compound & space group & system & experiment & functional & remark & result \\
\hline
NiBaOSe & Cmcm & ε_[100] = -1%, uniaxial & - & PBE & - & longest Se bond length in the first coordination shell 2.342 Å; average strain perpendicular to the loading direction 0.300 % \\
Co2La3 & R-3 & - & - & PBEsol & - & formation energy per atom -0.06 eV/atom \\
Sn3SO6 & Cmcm & at 2 GPa & - & rSCAN & doubtful & hole effective mass (harmonic mean over directions) 4.999 m₀ \\
NbTa2C3 & P-3m1 & at 3 GPa & - & LDA & - & Fermi-level density of states 0.287 states/eV per atom \\
GaAlAs2 & Pm & - & - & PBEsol & - & formation energy per atom -0.36 eV/atom \\
Rb3TaNb2O9 & Cm & - & - & WC & - & calculated smallest direct gap 2.613 eV \\
BeCd4Zn3Te8 & Pm & - & - & r²SCAN+D4 & - & hole effective mass (harmonic mean over directions) 0.309 m₀ \\
BiSBr (bismuth sulfobromide) & - & 2D slab & - & PBE & - & wavenumber of the lowest-lying optical phonon at the Brillouin zone centre (negative if imaginary) -28.42 cm-1 \\
AlIn3B2N6 & Cm & at 2.5 GPa & - & PBEsol & - & volume per atom 10.9 A^3/atom \\
Sc4AlN5 & I4/m & - & - & PBEsol & - & elastic constant C33 408.3 GPa; elastic constant C44 176.1 GPa; polycrystalline Poisson's ratio ν (Hill average) 0.202; isotropic aggregate V_P 10.02 km/s; transverse elastic wave velocity in the polycrystal 6.120 km/s; Debye characteristic temperature from elastic data 914.6 K \\
cubic perovskite CrBaO3 & Pm-3m & - & - & MS2 & not the ground state & magnetic moment 0.40 μ_B/atom \\
Co5Pd & R32 & - & - & BLYP & - & density of states within about 0.2 eV of the Fermi energy 0.881 states/eV per atom; spin polarization around the Fermi energy -68.57 %; maximum local spin moment 1.667 Bohr magnetons \\
SnRb2GeI6 & P4/mmm & - & - & PET-OMAD-S+D3(BJ) (machine-learned potential) & - & formation energy per atom -1.13 eV/atom \\
Ga6GdNa & P4/mmm & - & - & PBE & - & density of states within about 0.2 eV of the Fermi energy 0.505 states/eV per atom; spin polarization around the Fermi energy -5.57 %; maximum local spin moment 6.798 Bohr magnetons \\
In6N3P2As & P3m1 & - & - & MACE-MPA-0 (machine-learned potential) & - & volume per atom 21.2 A^3/atom \\
LuNbSe4 & - & sheet & - & PBEsol & - & workfunction 5.67 eV \\
Ni5Ge2Si3 & C2/m & - & - & MACE-MPA-0 (machine-learned potential) & - & wavenumber of the lowest-lying optical phonon at the Brillouin zone centre (negative if imaginary) 69.73 cm-1 \\
WSeO6 & P4mm & - & - & PET-OMAD-S (machine-learned potential) & - & arithmetic mean of the Voigt and Reuss shear moduli 67.59 GPa; VRH Young's modulus 166.0 GPa; elastic constant C11 330.1 GPa; elastic constant C12 135.2 GPa; elastic constant C13 62.12 GPa; elastic constant C33 65.13 GPa \\
Cu6AgCo & P4/mmm & - & - & SevenNet-0 (machine-learned potential) & - & volume per atom 12.6 A^3/atom \\
Al2InAs3 & P3m1 & - & - & PBEsol+D3 & - & volume per atom 24.6 A^3/atom \\
GeBi2Se2Te2 & I-4m2 & - & - & WC & - & formation energy per atom -0.09 eV/atom \\
Ba4CoTaO8 & Cmmm & - & - & PBE+U & - & volume per atom 16.1 A^3/atom \\
SnCd2SiN4 & Pc & +1.5% [010]/[001] shear strain & - & PBE & - & mean nearest-neighbour distance 1.964 Å; minimum first-shell coordination distance d_min of Cd 2.239 Å; longest Cd bond length in the first coordination shell 2.401 Å \\
W2NbTa & F-43m & at 12 GPa & - & PBEsol & - & volume per atom 15.8 A^3/atom \\
Al2In3As3P2 & R3m & - & - & PBE+D3(BJ) & - & calculated VBM–CBM gap 0.56 eV \\
In2GaPAs2 & P3m1 & +2% uniaxial strain along [0001] & - & SevenNet-l3i5 (machine-learned potential) & - & wavenumber of the lowest-lying optical phonon at the Brillouin zone centre (negative if imaginary) 53.19 cm-1 \\
Ti3Pd3GeSi2 & P-62m & - & - & PBE & - & volume per atom 15.3 A^3/atom \\
AlGaPAs & Pmm2 & ε_[010] = -2.4%, uniaxial & - & PBEsol & - & wavenumber of the lowest-lying optical phonon at the Brillouin zone centre (negative if imaginary) 92.69 cm-1 \\
BiI3 & - & sheet & - & HSE06@PBE & - & calculated smallest direct gap 3.516 eV \\
B2 ZnAg & - & - & volume = 15.72 Å³/atom (diffraction) & PBE+D3 & - & volume per atom 15.7 A^3/atom \\
SnSi5 & Imm2 & - & - & GFN1-xTB (tight binding) & - & arithmetic mean of the Voigt and Reuss shear moduli 39.46 GPa; VRH Young's modulus 102.4 GPa; polycrystalline Poisson's ratio ν (Hill average) 0.297; estimated Vickers hardness (empirical correlation) 5.958 GPa; isotropic aggregate V_P 6.664 km/s; transverse elastic wave velocity in the polycrystal 3.578 km/s \\
Mg3ZnO4 & Pm-3m & - & - & GW (G0W0@PBE) & - & calculated VBM–CBM gap 4.22 eV \\